Within revPBE+D3(BJ), cubic indium(III) nitride(110) (film thickness 7.1 Å) (remark: doubtful: it includes the strain energy of another functional's geometry) is found to have a surface energy of 1.7 J/m².

Within WC, an atomically thin sheet of AlBN2 is found to have an ionization potential of 5.3 eV.

TiNbN2(001) [I4_1/amd, no. 141] (film thickness 4.3 Å) was studied in DFT-PBEsol, where its mean distance to the nearest neighbour equals 2.116 Å, its distance between the film's outermost nuclei equals 2.365 Å and its shortest distance between two atoms equals 2.094 Å.

Within HSE06@PBE, alpha-gallium(III) oxide(0001) (film thickness 6.7 Å) is found to have a theoretical smallest direct gap of 4.935 eV. Experimentally, bulk Ga2O3 (α (corundum), R-3c) has a smallest direct gap of 5.3 eV.

The (100) surface plane of stishovite (silicon dioxide) [P4_2/mnm, no. 136] (film thickness 6.3 Å) was studied in HSE06@PBE, where its theoretical band gap equals 6.6 eV. Experiment gives bulk SiO2 (P42/mnm) an optical gap of 8.75 eV (single crystal, 290 K, optical absorption threshold).

Within DFT (LDA), GaAl2(001) [C2/c, no. 15] (film thickness 11.5 Å) (remark: doubtful) is found to have a density of states within about 0.2 eV of the Fermi level of 0.549 states/eV per atom.

Within DFT-PBEsol, the (110) surface of TaP [I41md] (8.2 Å film) is found to have a mean distance to the nearest neighbour of 2.463 Å, a distance between the film's outermost nuclei of 7.278 Å and a shortest distance between two atoms of 2.371 Å.

A neutral vacancy on the oxygen sublattice (V_O) in lithium oxychloride (Li3OCl) [Pm-3m, no. 221] (40-atom host supercell) was studied in HSE06@PBE, where its theoretical widest gap near the Fermi level equals 3.688 eV and its theoretical gap between filled and empty levels equals 2.519 eV.